Calculated properties

crystal & space group & system & method & remark & result & expt. \\
\hline
Se2Zr & - & 2D sheet & DFT-PBE & - & calculated energy gap 0.50 eV & - \\
ScInTe2Se & P2/m & - & DFT-PBEsol & - & formation enthalpy -0.70 eV atom⁻¹ & - \\
MoS4W & - & 2D sheet & PET-MAD-S 1.6 (machine-learned potential) & - & formation enthalpy -0.80 eV atom⁻¹ & - \\
AsGa8P7 & F-43m & +1.5% biaxial strain parallel to (111) & DFT-PBE & doubtful & half-trace of the in-plane stress tensor (compression negative) 2.591 GPa & - \\
RhCoAu2 & C2/m & - & SevenNet-l3i5 (machine-learned potential) & - & formation enthalpy 0.24 eV atom⁻¹ & - \\
SnGe3 & P3m1 & - & vdW-DF-cx & - & mean atomic volume 26.7 Å3/atom & - \\
GeSi3 & Fmm2 & -0.5% uniaxial strain parallel to [001] & SevenNet-l3i5 (machine-learned potential) & without LO-TO splitting & highest Γ-point phonon frequency 431 cm-1 & Si0.75Ge0.25 (diamond-type random alloy, Fd-3m): highest zone-centre phonon = 502 cm⁻¹ (film, 300 K, Raman scattering) \\
WC-type NV & P-6m2 & +2% uniaxial strain parallel to [1-100] & GFN1-xTB (tight binding) & - & energy relative to the unstrained structure 3.246 meV atom⁻¹; uniaxial stress (tension positive) 5.446 GPa & - \\
AsCs3 & Fm-3m & at 2 GPa & r²SCAN+D3(BJ)-ATM & without LO-TO splitting & highest Γ-point phonon frequency 101 cm-1 & - \\
AlInO3 & Cm & - & MACE-MPA-0 (machine-learned potential) & without LO-TO splitting & highest Γ-point phonon frequency 690 cm-1 & - \\
CuO4Se & Cmcm & - & DFT-PBEsol & - & largest O–ligand distance in the first coordination shell 1.703 angstrom & - \\
PdSi3Ti2V2 & Pm & - & DFT-PBE & - & mean atomic volume 14.8 Å3/atom & - \\